## SnMo2S5Se (Cm)
r2SCAN+rVV10 results
mean distance from Mo to its 6 nearest neighbours: 2.466 Å

## SiSe<sub>2</sub> (Ibam, orthorhombic), at a pressure of 4 GPa
SevenNet-l3i5+D3(BJ) (machine-learned potential) results
remark: doubtful: it relaxed to a cell whose proportions differ from the given one's by over 8%; without LO-TO splitting
highest zone-center phonon: 521 cm-1
measured: SiSe2 (bulk chain structure of edge-sharing tetrahedra, Ibam) at ambient pressure: highest zone-centre phonon 515 cm⁻¹ (Raman)

## Ca<sub>2</sub>PtAu (Amm2, orthorhombic)
r2SCAN results
lattice constant a: 4.438 Å
lattice constant b: 3.978 Å
lattice constant c: 10.82 Å
density: 8.207 g/cm³
mean distance to the nearest neighbour: 2.919 Å

## Ca<sub>2</sub>ZnTe<sub>3</sub> (P-3m1, trigonal)
LDA results
electron effective mass: 0.33 m_e

## ErMnCo<sub>4</sub> (F-43m, cubic)
PBEsol+DMFT results
largest lasting moment of a d shell in the paramagnet: 3.755 μB
largest instantaneous moment of a d shell: 3.870 μB

## Ba<sub>2</sub>SrPbPt<sub>2</sub>O<sub>6</sub> (Cm, monoclinic)
HSE06 results
lattice constant a: 13.66 Å
lattice constant b: 4.005 Å
lattice constant c: 7.551 Å
density: 8.834 g/cm³
mean distance to the nearest neighbour: 2.200 Å
β of the conventional cell: 106.1 °

## TaRuRhGa (F-43m, cubic)
PET-OMat-S (machine-learned potential) results
lowest optical phonon at the zone centre (negative if imaginary): 137.2 cm⁻¹

## Ni<sub>2</sub>B (I4/mcm, tetragonal), biaxial ε<sub>∥</sub> = +1%, (001) plane
HSE03 results
density of states within about 0.2 eV of the Fermi level: 0.429 states/eV per atom
energy relative to the unstrained cell: 2.650 meV/atom
mean in-plane stress, positive in tension: 4.557 GPa

## Co2N (Pnnm)
HISS results
remark: doubtful: it relaxed to a cell whose proportions differ from the given one's by over 8%
lowest optical phonon at the zone centre (negative if imaginary): -754.2 cm⁻¹

## face-centered cubic Ag
r2SCAN results
electron-phonon coupling constant λ: 0.142
electrons' mean free path at 300 K: 49.33 nm
measured: electron–phonon coupling constant 0.1 (point-contact (transport-like) lambda, free-electron model, point-contact spectroscopy)

## ordered Sc<sub>0.5</sub>In<sub>0.5</sub>N (R3m, rhombohedral)
PBEsol results
bulk modulus: 142 GPa

## Sc3VO4Br4 (Fmm2), at 3 GPa
r2SCAN+D3(BJ)-ATM results
volume: 18.4 Å³/atom

## Zr<sub>3</sub>Cu<sub>3</sub>SiGe<sub>2</sub> (P-62m, hexagonal)
PET-OMat-S (machine-learned potential) results
remark: without LO-TO splitting
highest zone-center phonon: 288 cm-1

## ordered Mg<sub>0.5</sub>Cd<sub>0.5</sub>CoO<sub>2</sub> (R3m, rhombohedral)
HISS results
remark: not the ground state
magnetic moment: 0.75 μB/atom

## ScGaCO (R-3m, rhombohedral)
PBEsol results
electron effective mass: 0.71 m_e

## GaAlPAs (R3m), -3% uniaxial strain along [0001]
GFN1-xTB (tight binding) results
volume: 21.8 Å³/atom

## Hf<sub>3</sub>PbO<sub>8</sub> (Immm, orthorhombic), biaxial ε<sub>∥</sub> = -2%, (001) plane
r2SCAN results
static dielectric constant: 22.5

## Ti2ZrS4Se2 (P3m1)
LDA results
density of states within about 0.2 eV of the Fermi level: 0.264 states/eV per atom

## MgLaPt (P4/nmm)
MS-PBEl results
density of states within about 0.2 eV of the Fermi level: 0.660 states/eV per atom

## Hf<sub>5</sub>Co (P4/mmm, tetragonal)
r2SCAN results
remark: without LO-TO splitting
highest zone-center phonon: 164 cm-1

## BaMgPt<sub>2</sub>In (I-4m2, tetragonal), using the BaMgPt<sub>2</sub>Al cell parameters
PBEsol results
resistivity at 300 K: 16.1 μΩ cm

## V<sub>6</sub>Zn<sub>2</sub>C (I4/mmm, tetragonal)
HSE06 results
volume: 12.5 Å³/atom

## TiGeTe4 (P21212)
optB86b-vdW results
density of states within about 0.4 eV of the Fermi level: 0.591 states/eV per atom

## Hf<sub>4</sub>PtPd (P4/mmm, tetragonal), -1.2% uniaxial strain parallel to [001]
HSE06 results
density of states within about 0.2 eV of the Fermi level: 0.443 states/eV per atom
energy relative to the unstrained cell: 0.727 meV/atom
uniaxial stress, positive in tension: -0.955 GPa